First-principles data

BiSb (bismuth antimonide) [Fm-3m, cubic] was studied in rSCAN (remark: doubtful), where its density of states within about 0.2 eV of the Fermi level equals 0.186 states/eV per atom.
trigonal barium disilicide [P-3m1, trigonal] (under 2 GPa pressure) was studied in DFT-PBEsol, where its density of states within about 0.2 eV of the Fermi level equals 0.379 states/eV per atom.
Pt3NiGeSi3 [Pm] (at 12 GPa) was studied in DFT-PBE, where its density of states within about 0.2 eV of the Fermi level equals 0.252 states/eV per atom.
Within DFT-PBE, CsHfF3 (cesium hafnium fluoride) [Pm-3m, cubic] is found to have a density of states within about 0.2 eV of the Fermi level of 0.842 states/eV per atom, an elastic constant C11 of 90.81 GPa, an elastic constant C12 of 41.33 GPa and an elastic constant C44 of -11.52 GPa.
Within SCAN, SbBa3 [Fm-3m] is found to have a density of states within about 0.2 eV of the Fermi level of 1.409 states/eV per atom and a mean Fermi velocity of 3.572 10⁵ m/s.
ZnNiB (zinc nickel boride) [Pmn21, orthorhombic] was studied in WC, where its density of states within about 0.2 eV of the Fermi level equals 0.345 states/eV per atom.
W2MoSi6 (tungsten molybdenum silicide) [C2/m, monoclinic] was studied in DFT-PBE (remark: doubtful), where its density of states within about 0.2 eV of the Fermi level equals 0.090 states/eV per atom.
L12 scandium trialuminide was studied in vdW-DF-C09, where its density of states within about 0.2 eV of the Fermi level equals 0.317 states/eV per atom and its mean Fermi velocity equals 7.363 10⁵ m/s.
Within DFT-PBEsol, B2 rhodium aluminide is found to have a density of states within about 0.2 eV of the Fermi level of 0.268 states/eV per atom.
Within DFT-PBEsol, CuInO2 (copper indium oxide) [R3m, rhombohedral] is found to have a density of states within about 0.2 eV of the Fermi level of 0.382 states/eV per atom and a mean Fermi velocity of 1.916 10⁵ m/s.
HfTiIr2Si4 (hafnium titanium iridium silicide) [Pm, monoclinic] (-3% strain along [010], no Poisson relaxation) was studied in SCAN, where its density of states within about 0.2 eV of the Fermi level equals 0.500 states/eV per atom.
TaMo6 intermetallic [Fmmm, orthorhombic] was studied in DFT-PBE, where its density of states within about 0.2 eV of the Fermi level equals 0.530 states/eV per atom.
In4P3N [P-43m, cubic] was studied in DFT (LDA) (remark: doubtful), where its density of states within about 0.2 eV of the Fermi level equals 0.042 states/eV per atom.
Within DFT-PBE, Pt3Al3BC [Amm2] is found to have a density of states within about 0.2 eV of the Fermi level of 0.368 states/eV per atom.
Within DFT (LDA), Pb3Si3C2 [P3m1, trigonal] is found to have a density of states within about 0.2 eV of the Fermi level of 0.351 states/eV per atom.
Heusler Co2MnSi was studied in PBE+D2 (remark: doubtful), where its density of states within about 0.2 eV of the Fermi level equals 0.286 states/eV per atom and its spin polarisation near the Fermi level equals 99.51 %.
InGaNAs [P3m1, trigonal] was studied in DFT-PBEsol, where its density of states within about 0.2 eV of the Fermi level equals 0.111 states/eV per atom.
Within PW91, Cd7Si (cadmium silicide) [P4/mmm, tetragonal] (under uniaxial strain of +0.5% in the [001] direction) is found to have a density of states within about 0.2 eV of the Fermi level of 0.346 states/eV per atom.
Within SCAN, CaLaSn6 intermetallic [P4/mmm, tetragonal] is found to have a density of states within about 0.2 eV of the Fermi level of 0.412 states/eV per atom.
Within rev-vdW-DF2, PtSeTe [P3m1, trigonal] (-3.6% biaxial (10-10) strain at constant perpendicular cell length) is found to have a density of states within about 0.2 eV of the Fermi level of 0.355 states/eV per atom and a mean in-plane stress, positive in tension of -7.059 GPa.
Hg2F (mercury fluoride) [P-3m1, trigonal] (at the lattice parameters of Ag2F) was studied in DFT-PBEsol, where its density of states within about 0.2 eV of the Fermi level equals 0.274 states/eV per atom and its mean Fermi velocity equals 7.688 10⁵ m/s.
Within DFT-r2SCAN, Ti2SiGe [Pmmm, orthorhombic] (+2.25% [001]/[010] shear strain) is found to have a density of states within about 0.2 eV of the Fermi level of 0.525 states/eV per atom, an energy relative to the unstrained cell of -0.468 meV/atom and a shear stress of -0.350 GPa.
Within DFT-r2SCAN, AgInBi [Imm2] (-1% uniaxial strain along [010]) is found to have a density of states within about 0.2 eV of the Fermi level of 0.421 states/eV per atom, a mean Fermi velocity of 9.696 10⁵ m/s and a uniaxial stress, positive in tension of -0.240 GPa.
RhCu2Al3 intermetallic [Fmm2, orthorhombic] was studied in DFT-r2SCAN, where its density of states within about 0.2 eV of the Fermi level equals 0.356 states/eV per atom.
Within DFT-r2SCAN, Sr2ZrTaO6 (strontium zirconium tantalum oxide) [P4/mmm, tetragonal] (at the lattice parameters of Ba2ZrTaO6) is found to have a density of states within about 0.2 eV of the Fermi level of 0.204 states/eV per atom.
FeCoPdNi intermetallic [Pmmm, orthorhombic] (+3.6% [001]/[100] shear strain) was studied in RPBE, where its density of states within about 0.2 eV of the Fermi level equals 0.672 states/eV per atom, its spin polarisation near the Fermi level equals -58.74 % and its largest spin moment on one atom equals 2.871 μB.
rock salt zirconium mononitride [Fm-3m, cubic] was studied in DFT-PBE, where its density of states within about 0.2 eV of the Fermi level equals 0.332 states/eV per atom, its mean Fermi velocity equals 10.21 10⁵ m/s, its shear modulus (Hill average) equals 155.5 GPa, its Young's modulus (Hill average) equals 386.8 GPa, its elastic constant C11 equals 541.5 GPa and its elastic constant C12 equals 106.0 GPa. As measured, it has a shear modulus of 153 GPa (rock salt, average shear modulus), a Young's modulus of 510 GPa (fcc), a C11 of 471 GPa (rock salt) and a C12 of 88 GPa (295 K, neutron scattering).
AgSbS2 (silver antimony sulfide) [Pmmm, orthorhombic] (+2.4% biaxial strain parallel to (001)) was studied in r²SCAN+D4, where its density of states within about 0.2 eV of the Fermi level equals 0.553 states/eV per atom and its mean Fermi velocity equals 5.161 10⁵ m/s.
rock salt lanthanum monoselenide [Fm-3m, cubic] was studied in WC, where its density of states within about 0.2 eV of the Fermi level equals 0.593 states/eV per atom and its mean Fermi velocity equals 6.908 10⁵ m/s.
PbSnNb2O6 (lead tin niobium oxide) [P4/mmm, tetragonal] was studied in DFT-PBE, where its density of states within about 0.2 eV of the Fermi level equals 0.408 states/eV per atom.
Ca2ZrMnBi4 intermetallic [P-4m2, tetragonal] was studied in RPBE, where its density of states within about 0.2 eV of the Fermi level equals 0.619 states/eV per atom, its spin polarisation near the Fermi level equals -48.87 % and its largest spin moment on one atom equals 3.937 μB.
GeSi4C4Sn [Imm2, orthorhombic] was studied in DFT-PBE, where its density of states within about 0.2 eV of the Fermi level equals 0.140 states/eV per atom.